DFT results

Ca2FP [No. 59]; DFT (r2SCAN); mean atomic volume 21.2 Å³/atom
GeN6TeTh2 [No. 148]; DFT (r2SCAN); mean atomic volume 12.4 Å³/atom
MgPbSe2 [No. 59]; rev-vdW-DF2; mean atomic volume 25.2 Å³/atom
K2NNbO2 [No. 36]; r2SCAN+rVV10; mean atomic volume 19.8 Å³/atom
I2Pb [No. 227]; r2SCAN+rVV10; mean atomic volume 43.0 Å³/atom; vs experimental value: I2Pb (R-3m): volume = 41.84 Å³/atom (diffraction)
MoTc3Zr2 [No. 166]; DFT (r2SCAN); mean atomic volume 17.3 Å³/atom
Be3B2C4N4 [C2]; r2SCAN+rVV10; mean atomic volume 11.6 Å³/atom
ZrZnGa2 [P42/mmc]; DFT (r2SCAN); mean atomic volume 16.5 Å³/atom
H9ThY2 [No. 71]; DFT (r2SCAN); mean atomic volume 9.2 Å³/atom
Cl3Ga5Te6 [No. 6]; r2SCAN+rVV10; mean atomic volume 33.0 Å³/atom
Ag2O2Pb [No. 15]; DFT (r2SCAN); mean atomic volume 17.7 Å³/atom; vs experimental value: volume = 17.30 Å³/atom (diffraction)
MoSbZr [No. 139]; DFT (r2SCAN); mean atomic volume 21.2 Å³/atom
O7Tc2 [No. 61]; DFT (r2SCAN); mean atomic volume 15.8 Å³/atom; vs experimental value: volume = 15.97 Å³/atom (diffraction)
Y3Pd4Cu4Sb4 [P-43m]; DFT (r2SCAN); mean atomic volume 19.2 Å³/atom
InTe [No. 12]; r2SCAN+rVV10; mean atomic volume 32.2 Å³/atom; vs experimental value: InTe (Fm-3m): volume = 29.22 Å³/atom (diffraction)
AgTeS [P2/m]; DFT (r2SCAN); mean atomic volume 25.4 Å³/atom